Simulation summary

Compound & Symmetry & System & measured & Theory & Remark & Magnetic moment [μB/atom] \\
\hline
MnCdS2 & Cm & uniaxially strained by +1.2% along [100] & - & DFT-LDA & - & 0.00 \\
ReMo2PtS8 & P3m1 & - & - & DFT (r2SCAN) & - & 0.05 \\
Co3Rh & P21/m & -1.5% biaxial strain parallel to (100) & - & DFT-LDA & - & 1.13 \\
ordered Ba0.5Sr0.5RuO3 & Amm2 & uniaxially strained by +1% along [100] & - & DFT (PBE) & doubtful & 0.09 \\
Fe2LaCaO6 & Fm-3m & - & - & optB88-vdW & - & 0.62 \\
LaCrO3 & Pnma & spins alternating (010) planes & - & DFT (PBE) & - & 0.00 \\
Ni5Co2 & Immm & uniaxially strained by +2% along [100] & - & DFT (PBEsol) & - & 0.91 \\
V4B6O15 & R3 & - & - & PBE+U & - & 0.16 \\
NiPdCoMn & Pmmm & biaxially strained by -3% in the (100) plane, cell otherwise fixed & - & DFT-LDA & - & 1.18 \\
CsLiCoF4 & P21/c & - & - & DFT (r2SCAN) & - & 0.43 \\
CrAuO2 & C2/m & - & - & DFT (PBEsol) & - & 0.00 \\
NiCo2Ir & P-6m2 & keeping the FeCo2Ni lattice & - & DFT (PBEsol) & - & 0.96 \\
BiPCr2O6 & R3 & - & - & rVV10+U & not the ground state & 0.60 \\
VCr3Li2O8 & C2/m & - & - & DFT (r2SCAN) & - & 0.21 \\
ordered MnGeSe1.5Te0.5 & Pm & under uniaxial strain of -2.4% in the [100] direction, other dimensions fixed & - & rev-vdW-DF2 & - & 1.19 \\
V3SnO7 & P21/m & - & - & PBE+U & - & 0.27 \\
Bi2FeAlO6 & R3 & +1% uniaxial strain along [0001] & - & DFT (PBE) & - & 0.50 \\
CrZr5N6 & Pmmm & keeping the Zr5TiN6 lattice & - & optB88-vdW & - & 0.21 \\
Na2Tl2Fe2O7 & P-3m1 & - & - & DFT (r2SCAN) & - & 0.46 \\
Ni3Co3Pt2 & P4mm & - & - & LAK & - & 1.15 \\
MnKAsO4 & Pna21 & - & - & PBE+U & - & 0.00 \\
FeMn & Pm-3m & uniaxially strained by -1.5% along [111] & - & DFT (PBEsol) & - & 1.51 \\
NiFeB2 & Amm2 & sheared by +2.25% between the [001] and [010] axes & - & WC & - & 0.23 \\
FeScF5 & Cmcm & - & - & DFT (r2SCAN) & - & 0.00 \\
Ga10Au2Fe9 & C2/m & - & - & DFT (PBE) & - & 0.87 \\
Fe3TlTe3 & P63/m & +2% uniaxial strain along [0001], other dimensions held & - & DFT (PBEsol) & - & 0.87 \\
Ag2PdCoF7 & Imma & - & - & PBE+U & - & 0.25 \\
MnFePt6 & P4/mmm & - & - & revTPSS & - & 1.12 \\
SrFe2As2O8 & R-3 & - & - & PBE+U & - & 0.61 \\
CrTiSb2 & P-3m1 & - & - & AM05 & - & 0.51 \\
Mn3Se2Te & P3m1 & keeping the Cu3Se2Te lattice & - & DFT (PBEsol) & - & 1.51 \\
FeCl2 & R-3m & -0.75% biaxial strain parallel to (0001) & unstrained FeCl2 (R-3m): saturation moment per atom 1.467 μB (single crystal, in a saturating field, 4.2 K, saturation magnetisation above the metamagnetic transition) & DFT (PBEsol) & - & 1.33 \\